{"formula": "hexagonal W15Te6Se10S14", "sg": "P-6", "xc": "an independent-particle absorption spectrum (r2SCAN, shifted to HSE06's gap)", "computed height of the onset of absorption above the band gap [eV]": 0.20, "birefringence at 589 nm": 0.893, "refractive index at 589 nm": 4.11}
{"formula": "MgAl2SiN4", "sg": "Pmn21", "case": "temperature: 300", "xc": "r2SCAN", "lattice thermal conductivity along c at 300 K by the Boltzmann equation in r2SCAN [W/(m K)]": 107.77}
{"formula": "tetragonal LiMg2AlS4", "sg": "I-4", "case": "temperature: 300", "xc": "r2SCAN", "lattice thermal conductivity along c at 300 K by the Boltzmann equation in r2SCAN [W/(m K)]": 16.12}
{"formula": "monoclinic strontium chlorate", "sg": "P2_1", "xc": "G0W0 with spin-orbit coupling", "computed band gap [eV]": 8.76}
{"formula": "pyrochlore neodymium stannate", "case": "temperature: 300, grain: 20", "xc": "Boltzmann equation in r2SCAN", "mean lattice thermal conductivity at 300 K by the Boltzmann equation in r2SCAN [W/(m K)]": 5.77, "lattice thermal conductivity in its worst direction at 300 K by the Boltzmann equation in r2SCAN [W/(m K)]": 5.77, "ratio of the best direction's lattice thermal conductivity to the worst's at 300 K by the Boltzmann equation in r2SCAN": 1.00, "mean width of the phonons, as a share of their frequency, at 300 K by the Boltzmann equation in r2SCAN [%]": 2.65, "share of the lattice thermal conductivity that is tunnelling between modes at 300 K by the Boltzmann equation in r2SCAN [%]": 7.14, "mean lattice thermal conductivity in r2SCAN at 300 K in grains of 20 nm [W/(m K)]": 2}
{"formula": "trigonal YSc2Se3", "sg": "P-3m1", "xc": "isotropic Eliashberg theory in r2SCAN", "superconducting temperature by isotropic Eliashberg theory [K]": 8.8}
{"formula": "InAl3N4", "sg": "P-43m", "xc": "r2SCAN", "magnetic moment [μB/atom]": 0.00}
{"formula": "triclinic MgNb6O16", "sg": "P-1", "xc": "PBEsol", "bulk modulus [GPa]": 147}
{"formula": "rhombohedral Mg3PN", "sg": "R-3", "xc": "HSE06+D3", "magnetic moment [μB/atom]": 0.00}
{"formula": "hexagonal MnAlB4", "sg": "P6/mmm", "xc": "r2SCAN", "largest atomic moment [μB]": 3.39, "magnetisation [T]": 0.00, "size of the spin polarisation at Fermi level [%]": 0.00, "lead of parallel spins over the best other order [meV per magnetic atom]": -43}
{"formula": "rhombohedral MgSb2Te4", "sg": "R-3m", "xc": "r2SCAN+rVV10", "formation energy [eV/atom]": -0.37}
{"formula": "trigonal CaZr2N3", "sg": "P-3m1", "xc": "r2SCAN", "volume [Å³/atom]": 12.8}
{"formula": "hexagonal molybdenum digermanide", "sg": "P6_222", "case": "temperature: 300", "xc": "Boltzmann equation in r2SCAN", "mean width of the phonons, as a share of their frequency, at 300 K by the Boltzmann equation in r2SCAN [%]": 0.91, "share of the lattice thermal conductivity that is tunnelling between modes at 300 K by the Boltzmann equation in r2SCAN [%]": 4.80}
{"formula": "SrWO4", "sg": "P21/c", "xc": "r2SCAN", "electronic permittivity by r2SCAN": 3.12}
{"formula": "hexagonal FeAlBP3O12", "sg": "P-6", "xc": "r2SCAN+U", "shear modulus [GPa]": 55, "Young's modulus [GPa]": 135}
{"formula": "(11-22)-oriented trigonal Fe10Co3Si11 surface", "sg": "P3", "xc": "r2SCAN", "surface energy [J/m2]": 2.18}
{"formula": "triclinic Sr3Zr2Ti(BO3)6", "sg": "P-1", "xc": "r2SCAN", "formation energy [eV/atom]": -3.13}
{"formula": "rhombohedral LaAcSb2", "sg": "R-3m", "xc": "HSE06", "computed band gap [eV]": 0.00}
{"formula": "tetragonal CrMnCo4GaSn", "sg": "P4/mmm", "xc": "r2SCAN", "shear modulus [GPa]": 96, "Young's modulus [GPa]": 245}
{"formula": "(10-10)-oriented hexagonal Ti3V2Sn3 surface", "sg": "P6_3/mcm", "xc": "r2SCAN", "work function [eV]": 4.69}
{"formula": "orthorhombic CdIn3SnP5", "sg": "C222_1", "case": "temperature: 300", "xc": "Boltzmann equation in r2SCAN+rVV10", "mean lattice thermal conductivity in r2SCAN with dispersion forces at 300 K [W/(m K)]": 24.3, "lattice thermal conductivity in its worst direction at 300 K by the Boltzmann equation in r2SCAN [W/(m K)]": 21.05, "ratio of the best direction's lattice thermal conductivity to the worst's at 300 K by the Boltzmann equation in r2SCAN": 1.24, "mean width of the phonons, as a share of their frequency, at 300 K by the Boltzmann equation in r2SCAN [%]": 0.34}
{"formula": "tetragonal K8TaMo7O24", "sg": "P4/mmm", "xc": "r2SCAN", "width of the clear window above the lowest plasmon [eV]": 1.23, "width of the hyperbolic range of photon energy [eV]": 0.00, "chroma C*": 71, "lightness L*": 39, "redness a*": 71, "yellowness b*": 2}
{"formula": "monoclinic ruthenium tetraphosphide", "sg": "C2/c", "xc": "r2SCAN", "volume [Å³/atom]": 15.6, "observed": "RuP4 (P-1): volume = 15.44 Å³/atom (diffraction)"}
{"formula": "orthorhombic Y2MnTe7", "sg": "Cmcm", "xc": "r2SCAN+rVV10", "magnetic moment [μB/atom]": 0.00}